Computed values

Within r2SCAN, Al12La (space group I4/mmm) is found to have a bulk modulus of 83 GPa.

2H-Au was studied in r2SCAN, where its bulk modulus equals 153 GPa. As measured, Au (phase not stated) has a bulk modulus of 167 GPa (300 K, isothermal, from equation-of-state fit).

Within r2SCAN+U, Ca2CoO6Sb (space group P21/m) is found to have a bulk modulus of 163 GPa.

Ca2Co3O8 (space group P-1) was studied in r2SCAN+U, where its bulk modulus equals 148 GPa.

Within r2SCAN, CPd2V2 (space group R-3m) is found to have a bulk modulus of 203 GPa.

Al6LaNi (space group P4/mmm) was studied in r2SCAN, where its bulk modulus equals 91 GPa.

Within r2SCAN, AlAu2Ti (space group Fm-3m) is found to have a bulk modulus of 156 GPa.

AsLaRh2Sb (space group P4/nmm) was studied in r2SCAN, where its bulk modulus equals 130 GPa.

Tl2C2O4 (space group P21/c) was studied in r2SCAN, where its bulk modulus equals 18 GPa.

Within r2SCAN, Au2GaMg (space group P63/mmc) is found to have a bulk modulus of 107 GPa.

Within r2SCAN, P7Sn (space group P21/c) is found to have a bulk modulus of 32 GPa.

NiS3U (space group Pnma) was studied in r2SCAN, where its bulk modulus equals 79 GPa.

Within r2SCAN, CuLa2O6Zn (space group R-3) is found to have a bulk modulus of 165 GPa.

Within r2SCAN, VFe2Ni9 (space group P4/mmm) is found to have a bulk modulus of 221 GPa.

CrB (space group Pnma) was studied in r2SCAN, where its bulk modulus equals 201 GPa. Experiment gives CrB (Cmcm) a bulk modulus of 269 GPa (powder, X-ray diffraction under hydrostatic compression).

F6FeLi3 (space group Pna21) was studied in r2SCAN+U, where its bulk modulus equals 61 GPa.

Co2F8Fe (space group Fmm2) was studied in r2SCAN+U, where its bulk modulus equals 119 GPa.

Within r2SCAN+rVV10, C12H7BrN2O2S (space group P-1) is found to have a bulk modulus of 13 GPa.

BeS2Zn (space group Pna21) was studied in r2SCAN, where its bulk modulus equals 87 GPa.

Within r2SCAN, CNi6Zn2 (space group Fm-3m) is found to have a bulk modulus of 207 GPa.

CaNbO2N (space group Pmc21) was studied in r2SCAN, where its bulk modulus equals 144 GPa.

Ba2O6PaY (space group C2/m) was studied in r2SCAN, where its bulk modulus equals 125 GPa.

Within r2SCAN+rVV10, C12H34Gd2N2O26P4 (space group P-1) is found to have a bulk modulus of 32 GPa.

Within r2SCAN+rVV10, In2LaSb (space group P4/mmm) is found to have a bulk modulus of 57 GPa.

Within r2SCAN, Sc3BSb (space group Pm-3m) is found to have a bulk modulus of 88 GPa.

Within r2SCAN+rVV10, C24H20N2O10Pb2 (space group P-1) is found to have a bulk modulus of 18 GPa.

Within r2SCAN, La3GaSi3 (space group Imm2) is found to have a bulk modulus of 75 GPa.

Within r2SCAN+U, ScWO4 (space group Cmmm) is found to have a bulk modulus of 218 GPa.

Within r2SCAN+rVV10, Ca5Ga2Sb6 (space group Pbam) is found to have a bulk modulus of 44 GPa. Experiment gives Ca5Ga2Sb6 (Pbam) a bulk modulus of 40.9 GPa (speed of sound).

Within r2SCAN, AgAu3Ba4 (space group Pmm2) is found to have a bulk modulus of 30 GPa.

BaMnP2S8 (space group P-3) was studied in r2SCAN, where its bulk modulus equals 36 GPa.

half-Heusler CoNbSb (space group F-43m) was studied in r2SCAN, where its bulk modulus equals 168 GPa.